Calculated properties

ScPtPd2 in P4/mmm, #123, pressurized to 5 GPa | HSE | lowest optical phonon at the zone centre (negative if imaginary): 131.2 cm⁻¹
hawleyite (cadmium sulphide), [111] axis strained uniaxially by -0.75% | HSE | calculated band gap: 2.11 eV; vs experimental value: unstrained CdS (sphalerite, F-43m): band gap = 2.42 eV (298 K)
SrCoF6 in R-3m, #166, +2.25% strain along [1-100], no Poisson relaxation | HSE (remark: doubtful: a missing or small moment may come from starting with too little spin, or none) | largest spin moment on one atom: 1.128 μB
Mg2NiO3 in Immm, #71 | r²SCAN+rVV10 | calculated band gap: 3.02 eV
MgLaSn in I4/mmm, #139 | SevenNet-l3i5 (machine-learned potential) | shear modulus (Hill average): 17.93 GPa | Young's modulus (Hill average): 48.00 GPa | elastic constant C11: 78.49 GPa | elastic constant C12: 47.78 GPa | elastic constant C13: 30.88 GPa | elastic constant C33: 73.03 GPa
Bi2InSe4Cl in C2/m, #12 | GGA-PBEsol | formation energy: -0.53 eV per atom
rock-salt yttrium mononitride in Fm-3m, #225, [001] axis strained uniaxially by +3% | HSE | density: 5.774 g/cm³ | mean distance to the nearest neighbour: 2.426 Å | shortest distance from N to its first shell of neighbours: 2.426 Å | longest distance from N to its first shell of neighbours: 2.514 Å | mean transverse strain: -0.596 %; vs experimental value: unstrained YN (Fm-3m): density = 5.89 g/cm³ (X-ray density)
YNi2In in R-3m | HSE | elastic constant C13: 52.20 GPa | elastic constant C33: 76.83 GPa | elastic constant C44: 38.82 GPa | Poisson's ratio (Hill average): 0.293 | longitudinal speed of sound in a polycrystal: 4.200 km/s | transverse speed of sound in a polycrystal: 2.274 km/s
SC16 gallium(III) arsenide | r²SCAN | density: 5.697 g/cm³ | mean distance to the nearest neighbour: 2.414 Å | lattice constant a: 6.961 Å | shortest distance from Ga to another atom: 2.414 Å; vs experimental value: GaAs (zinc-blende, F-43m): density = 5.317 g/cm³ (X-ray density from lattice constant)
cubic magnesium silicide, (111)-plane biaxial strain: +1% | PBEsol+D3(BJ) (remark: without LO-TO splitting) | highest zone-center phonon: 304 cm⁻¹; vs experimental value: unstrained Mg2Si (Fm-3m): highest zone-centre phonon = 266.9 cm⁻¹ (300 K, infrared-active TO mode)
VCoGe in P6_3/mmc, #194, (0001)-plane biaxial strain: -1.6% | vdW-DF3-opt1 | energy relative to the unstrained cell: 8.750 meV/atom | mean in-plane stress, positive in tension: -7.142 GPa
GaAlB3N5 in R3m, #160 | HSE | formation energy: -0.78 eV per atom